Simulation summary

When In3Zr2Mg3 (Pmmm) is calculated with r2SCAN meta-GGA, the bare intraband plasma frequency ħω_p is 4.26 eV, the lowest of the three principal unscreened plasma energies is 4.10 eV, the lowest plasmon energy ħω_pl is 13.16 eV, the solar absorptivity of the opaque material is 48 %, the visible light transmittance of a 10 nm film is 23 % and the width of the photon-energy range with hyperbolic dispersion is 0.00 eV.
When CrAu2FeS4 (P-3m1) is calculated with r2SCAN meta-GGA, the valence-band separation E_v1 − E_v2 within the VBM spin channel is 0.01 eV.
We ran r2SCAN+rVV10 on CaSr5Br12 (C2/m) and found that its Bader volume averaged over Sr sites is 19.7 Å^3, its Bader volume averaged over Ca sites is 14.1 Å^3 and its Bader volume averaged over Br sites is 43.2 Å^3.
We ran r2SCAN meta-GGA on Rh3Co2La8 (C2/m) and found that its product of resistivity and electron mean free path along the least favourable axis is 47.1 ×10⁻¹⁶ Ω m².
We ran r2SCAN+U on BaNiS2O8 (C2/m) and found that its Pugh's ratio B/G is 1.80, its longitudinal sound velocity v_L is 5.04 km s⁻¹, its shear wave velocity is 2.85 km s⁻¹, its average sound speed v_avg is 3.17 km s⁻¹, its Debye temperature is 394 K and its κ_L,min is 1.0 W m⁻¹ K⁻¹.
When Li2CrV(PO4)2(OH)2 (P-1) is calculated with r2SCAN+U, the m_e* is 12.00 m_0.
When α-Hg2Te2O7 is calculated with r2SCAN shifted to the HSE06 gap, the long-wavelength index of refraction is 2.21, the ε_∞ is 4.87, the real refractive index (589 nm) is 2.30, the Δn (long-wavelength limit) is 0.126, the birefringence (λ = 589 nm) is 0.140 and the Abbe no. is 16.
We ran r2SCAN meta-GGA on TaSrBa2O6 (P2_1/c) and found that its second-order elastic constant C11 is 163 GPa, its second-order elastic constant C12 is 96.6 GPa, its second-order elastic constant C13 is 71.9 GPa, its second-order elastic constant C22 is 143 GPa, its second-order elastic constant C23 is 54.8 GPa and its second-order elastic constant C33 is 180 GPa.
When AlZnHf2 (Amm2) is calculated with r2SCAN meta-GGA, the interband ε_2 at 3 eV is 11 and the interband ε_2 at 5 eV is 12.
We ran r2SCAN meta-GGA on NbBO4 (I-4) and found that its m_e* (∥ ab) is 3.2 m_0 and its electron effective mass m_e* along the c direction is 3.7 m_0.
When HfTi3As2 (I4mm) is calculated with r2SCAN meta-GGA, the N(E_F) including spin-orbit coupling is 0.50 per eV per atom.
We ran r2SCAN meta-GGA on HfFe6Ge6-type Sn6V6Lu (remark: metallic, and in good metals electrons carry most of the heat) and found that its electronic thermal conductivity at room temperature from the Wiedemann–Franz law (PBEsol+SOC) is 8.7 W m⁻¹ K⁻¹, its Pugh's ratio B/G is 1.49, its longitudinal sound velocity v_L is 5.43 km s⁻¹, its shear wave velocity is 3.23 km s⁻¹, its average sound speed v_avg is 3.58 km s⁻¹, its Debye temperature is 404 K and its κ_L,min is 0.95 W m⁻¹ K⁻¹. Measurements on it find a Debye temperature of 400 K (single crystal, calorimetric, T^3 term of low-temperature heat capacity in 20 kOe).
We ran r2SCAN+rVV10 on Tl2H2Se (C2/m) and found that its principal EFG component V_zz at the Se site is -1.42 ×10²¹ V/m² and its EFG asymmetry parameter η at the Se site is 0.40.
We ran r2SCAN meta-GGA on Ni6VGe (P4/mmm) and found that its avg. spin mag. moment per V (own + induced) is 0.19 Bohr magnetons.
When AlCuNi2 (P4/mmm) is calculated with r2SCAN meta-GGA, the formation energy is -0.39 eV/atom. As measured, AlCuNi2 (alloy, Pm-3m) has a formation enthalpy of -155.6 kJ/mol, or -0.4032 eV/atom (high-temperature direct reaction calorimetry).
We ran r2SCAN meta-GGA on CuBaN (P4_2/mmc) and found that its principal EFG component V_zz at the Ba site is -24.3 ×10²¹ V/m², its EFG asymmetry parameter η at the Ba site is 0.00, its size of the Ba NMR quadrupolar coupling C_Q is 138 MHz, its maximum barium nuclear quadrupole resonance (NQR) frequency is 69.2 MHz, its principal EFG component V_zz at the Cu site is -8.42 ×10²¹ V/m² and its EFG asymmetry parameter η at the Cu site is 0.31.
When SnIr4Mg3 (Pmmm) is calculated with r2SCAN meta-GGA, the volume is 15.2 Å³ per atom.
When calciborite (CaB2O4) is calculated with r2SCAN meta-GGA, the K_0 is 119 GPa.
When GaZn4Ag3La2 (P-4m2) is calculated with r2SCAN meta-GGA, the volume is 20.7 Å³ per atom.
When Ruddlesden-Popper Fe2La2BaO7 is calculated with r2SCAN+U shifted to the HSE06 gap, the long-wavelength index of refraction is 2.17, the ε_∞ is 4.73, the real refractive index (589 nm) is 2.25, the Δn (long-wavelength limit) is 0.030, the birefringence (λ = 589 nm) is 0.029 and the Abbe no. is 22.
We ran r2SCAN+rVV10 on C6H8N10 (P21/c) and found that its formation energy is -0.15 eV/atom.
When Al3Zn4AgSr2 (P-4m2) is calculated with r2SCAN meta-GGA, the average Bader charge of Sr is 1.36 e, the average Bader charge of Ag is -0.57 e, the average Bader charge of Zn is -0.87 e and the average Bader charge of Al is 0.45 e.
We ran r2SCAN meta-GGA on GaInAuCa (C2/m) and found that its shear modulus is 39.4 GPa, its elastic modulus is 99.2 GPa, its Poisson's coefficient ν is 0.26, its density ρ is 8.11 g/cm3, its hydrostatic bulk modulus is 67.9 GPa and its universal anisotropy index (5G_V/G_R + K_V/K_R − 6) is 0.26.
When Zn3Ti5 (P4/mmm) is calculated with r2SCAN meta-GGA, the μ_0M_s is 0.062 T and the DOS spin polarization at E_F is -15 %.
When TlHg6Na (P4/mmm) is calculated with r2SCAN meta-GGA, the D(E_F) is 0.30 per eV per atom.
When Au4Ag4Pd (I4/mmm) is calculated with r2SCAN meta-GGA, the Pd-4d N(E_F) per eV per Pd atom is 0.19, the Ag-4d N(E_F) per eV per Ag atom is 0.044 and the Au-5d N(E_F) per eV per Au atom is 0.071.
We ran r2SCAN meta-GGA on MnCrVNb (F-43m) and found that its interband ε_2 at 3 eV is 27 and its interband ε_2 at 5 eV is 15.
We ran r2SCAN meta-GGA on La4N2BrCl (P-6m2) and found that its average Bader charge of La is 1.37 e, its average Bader charge of N is -1.87 e, its average Bader charge of Br is -0.85 e and its average Bader charge of Cl is -0.89 e.
When ordered Ba0.8Sr0.2Br2 (I4/m) is calculated with r2SCAN+rVV10, the formation energy is -2.50 eV/atom.
We ran r2SCAN+rVV10 on Rb3InOS2 (C2/m) and found that its Bader volume averaged over Rb sites is 29.0 Å^3, its Bader volume averaged over In sites is 18.0 Å^3, its Bader volume averaged over O sites is 20.6 Å^3 and its Bader volume averaged over S sites is 39.2 Å^3.
We ran r2SCAN+rVV10 on ZnSb4(NH3)6S7 (P-1) and found that its shear modulus is 9.0 GPa, its elastic modulus is 23.4 GPa, its Poisson's coefficient ν is 0.30, its density ρ is 2.95 g/cm3, its hydrostatic bulk modulus is 19.4 GPa and its universal anisotropy index (5G_V/G_R + K_V/K_R − 6) is 0.42.
We ran r2SCAN meta-GGA on Sr3Au4Sn2 (C2/m) and found that its principal EFG component V_zz at the Sn site is 16.1 ×10²¹ V/m² and its EFG asymmetry parameter η at the Sn site is 0.49.